Compound & Symmetry & System & Theory & Remark & Result & experiment \\
\hline
ordered TaAs0.5P0.5 & Imm2 & - & GGA-PBE & - & lattice parameter along the a axis 3.378 Å; unit cell dimension b 3.418 Å; c-axis length 11.59 Å; ρ 11.61 g/cm3; average distance from each atom to its closest neighbor 2.559 Å; separation of the closest pair of atoms 2.530 Å & - \\
Si3GeSn2 & P3m1 & neutral Ge_i, 24-atom cell & LDA & - & average DOS within approximately ±0.4 eV of the Fermi level 0.196 states/eV per atom & - \\
L12 PdNi3 & - & - & r²SCAN & - & magnetic moment 0.69 Bohr magnetons per atom & Ni0.75Pd0.25 (alloy, Fm-3m): saturation moment per atom = 0.59 μB \\
ordered Zr0.5Ti0.5Si(100) surface & Pmn21 & 5.6 Å film & LDA & doubtful: it includes the strain energy of another functional's geometry & surface energy γ 2.18 J m⁻² & - \\
SnZn2Mg2SiO8 & Imm2 & - & GGA-PBEsol & - & avg. distance from Si to its 4 NNs 1.690 Å & - \\
AlInSTe2 & - & I_Te (6-fold site) in a sheet, 12.5% I & GGA-PBE & - & height difference Δz between the highest and lowest atoms 7.038 Å; average nearest-neighbor distance at the 6-coordinate dopant site 3.149 Å; relative variation of the area per atom 1.057 % & - \\
InS & P63/mmc & sheet, 4 layers & WC & - & theoretical lowest direct band-gap energy E_dir 0.984 eV & bulk InS (Pnnm): smallest direct gap = 2.44 eV (single crystal, 300 K, optical measurements) \\
HfZrTiN3 & Imm2 & neutral N vacancy (site 3 of 3), 30-atom cell, from the pure elements & GGA-PBEsol & doubtful & E_f 3.32 eV & - \\